Computed values

r²SCAN gives Al2SSe2 (I41md, #109) an electron effective mass of 0.41 m_e. r²SCAN gives IrRh (I41/amd, #141) a volume of 13.9 Å³/atom. RS-DDH predicts that strontium thioindate (I422, #97) has a theoretical band gap of 3.58 eV. GGA-PBEsol gives CdHg5Se2Te4 (Cm) (remark: without LO-TO splitting) a highest zone-center phonon of 164 cm-1. BLYP predicts that bcc vanadium metal (+0.75% [111] uniaxial strain) has a volume of 13.9 Å³/atom. Experimentally, unstrained V (Im-3m) has a volume of 13.89 Å³/atom (diffraction). LDA predicts that Cu5ZnSe (P4/mmm, #123) (at the lattice parameters of Ni5ZnSe) has a density of states within about 0.2 eV of the Fermi level of 0.274 states/eV per atom. GGA-PBEsol gives Hf4N (Pm-3m, #221) a formation energy of -0.76 eV/atom. DSH predicts that Hf2N2Se (P63/mmc, #194) (ε_biax = +1.5% in the (0001) plane, all other strains zero) has a theoretical band gap of 1.65 eV.